Task: estimate the r2SCAN meta-GGA result for Zr<sub>26</sub>NbP<sub>27</sub> (Fm-3m, no. 225).
Answer: bulk modulus B<sub>0</sub> 142 GPa

Task: estimate the DFT (PBEsol) result for La<sub>5</sub>Bi<sub>3</sub> (P6<sub>3</sub>/mcm, no. 193).
Answer: magnetic moment 0.00 μB per atom

Q: What does r2SCAN meta-GGA give for CuAl<sub>2</sub>Cr<sub>3</sub>S<sub>8</sub> (R3m, no. 160)?
A: The volume is 17.5 Å3/atom.

Q: What does r2SCAN+rVV10 give for LaPb<sub>2</sub>Bi<sub>2</sub> (Cmcm, no. 63)?
A: The magnetic moment is 0.00 μB per atom.

Q: What does r2SCAN meta-GGA give for the (112) surface of Mg3ZrCd4 (P4/mmm) (remark: on (112), next to Zr)?
A: The r2SCAN H<sub>2</sub>* dissociation barrier is 0.16 eV and the TS energy for H<sub>2</sub> bond scission calculated with the r2SCAN meta-GGA is -0.39 eV.

Q: What does r2SCAN meta-GGA give for Ca2HoTaO6 (P21/c)?
A: The E<sub>form</sub> is -3.49 eV per atom.

Q: What does r2SCAN+U give for BaNiF<sub>4</sub> (Cmc2<sub>1</sub>, no. 36)?
A: The maximum magnetic moment on an individual atom is 1.73 μB, the μ_0M_s is 0.00 T and the energy gain of the FM state over the most stable alternative spin configuration is -30 meV per magnetic atom.
In the lab, it shows an ordered moment of 1.96 μB (for Ni, 4.2 K, powder neutron diffraction).

Q: What does r2SCAN+rVV10 give for monoclinic ordered Rb0.5Li1.5Se (C2/m, No. 12)?
A: The ρ is 3.19 g/cm^3, the decomposition energy (negative if stable) is 43 meV per atom and the atomization energy per atom is 3.21 eV per atom.

Q: What does r2SCAN+rVV10 give for Mg<sub>4</sub>CdSe<sub>5</sub> (P3m1, no. 156)?
A: The ρ is 3.78 g/cm^3, the decomposition energy (negative if stable) is 17 meV per atom and the atomization energy per atom is 3.52 eV per atom.

Task: estimate the HSEsol result for Ca<sub>2</sub>SnSe<sub>4</sub> (Cmmm, no. 65).
Answer: magnetic moment 0.00 μB per atom

Task: estimate the r2SCAN meta-GGA result for Sc<sub>2</sub>Fe (I4/mmm, no. 139) (NSP calculation).
Answer: E<sub>form</sub> 0.03 eV per atom

Q: What does r2SCAN+rVV10 give for a neutral Se vacancy in HgIn4Te2Se (P2/m) (Se-rich)?
A: The E<sub>f</sub> is 1.68 eV.

Q: What does HSE06+D3 give for stibioclaudetite (SbAsO<sub>3</sub>) (P2<sub>1</sub>/c, no. 14)?
A: The magnetic moment is 0.00 μB per atom.

Task: estimate the r2SCAN meta-GGA result for MgPt<sub>6</sub>Al<sub>8</sub> (R-3, no. 148).
Answer: volume 16.2 Å3/atom

Task: estimate the r2SCAN+rVV10 result for PdHfTe<sub>2</sub>(010) (Pmna, no. 53).
Answer: specific surface energy 0.18 J/m^2

Task: estimate the the study of a defect (r2SCAN, against HSE06's band edges, with one trapped carrier's self-interaction removed) result for lead at the tin position in SnGe<sub>3</sub>O<sub>8</sub> (Immm, no. 71).
Answer: defect formation energy for a midgap Fermi level, minimized over the allowed atomic chemical potentials 1.77 eV